First-principles data

[vdW-DF2] SiC2N4 (Pn-3m, cubic), +3% biaxial strain in the (001) plane, other dimensions held: strain energy per atom = 22.97 meV/atom, mean biaxial stress (tension positive) = 5.547 GPa
[HSE06+D3] gallium(II) sulfide (R-3m, rhombohedral), -1% biaxial strain in the (10-10) plane: volume = 21.7 Å³/atom [experimental value: unstrained GaS (P63/mmc): volume 21.57 Å³/atom (diffraction)]
[DFT (PBEsol)] CoNiP (P4/nmm, tetragonal): bulk elastic modulus = 240 GPa
[SOGGA] In4GaAsSb4 (Imm2, orthorhombic), +1.6% biaxial strain in the (001) plane, other dimensions held: mean biaxial stress (tension positive) = 1.564 GPa
[DFT (PBEsol)] BaPt2Ge (P63/mmc, hexagonal): density of states N(E) averaged over approximately EF ± 0.2 eV = 0.489 states/eV per atom
[PET-MAD-S 1.6+D3(BJ) (machine-learned potential)] Fr2TiH6 (P-3m1, trigonal), on the lattice of Fr2HfH6: elastic tensor component C44 = 6.76 GPa, VRH Poisson's ratio = 0.147, longitudinal sound speed in the polycrystalline material = 1.801 km s⁻¹, polycrystalline transverse sound velocity = 1.159 km s⁻¹, elastic Debye temperature θD = 137.1 K
[PET-OMat-S (machine-learned potential)] Mn3Fe2Co2 (Fmmm): lowest optical phonon frequency at Γ (imaginary shown as negative) = 37.44 cm-1
[TM] Pt7Si (Fm-3m, cubic) (remark: doubtful: it includes the strain energy of another functional's geometry): enthalpy of formation = -0.19 eV per atom
[WC] CuAg7 (Fm-3m, cubic): calculated bandgap = 0.00 eV
[SevenNet-0 (machine-learned potential)] Pd4Ni4Pt (I4/mmm, tetragonal): enthalpy of formation = 0.00 eV per atom
[r2SCAN+rVV10] MgZnPbTiO6 (R3, rhombohedral), on the lattice of MgZnPbMnO6: hole effective mass (harmonic mean over directions) = 1.947 mₑ
[PBEsol+SOC] Ni6IrPt (P4/mmm, tetragonal): density of states N(E) averaged over approximately EF ± 0.2 eV = 1.681 states/eV per atom, maximum spin magnetic moment on a single atom = 0.448 Bohr magnetons, largest magnitude of the atomic orbital moment μL = 0.043 Bohr magnetons
[HSE06 hybrid DFT] AgLi2PSe4 (I-42m, tetragonal): calculated direct gap Eg,dir = 2.743 eV, hole effective mass (harmonic mean over directions) = 0.935 mₑ
[vdW-DF2] BaPb2Te3 (P-3m1): lowest optical phonon frequency at Γ (imaginary shown as negative) = 24.08 cm-1
[HSE12s] GeH3F (P21/c, monoclinic): calculated direct gap Eg,dir = 7.287 eV
[M06-SX] LaZrSbO6 (P312): calculated direct gap Eg,dir = 5.484 eV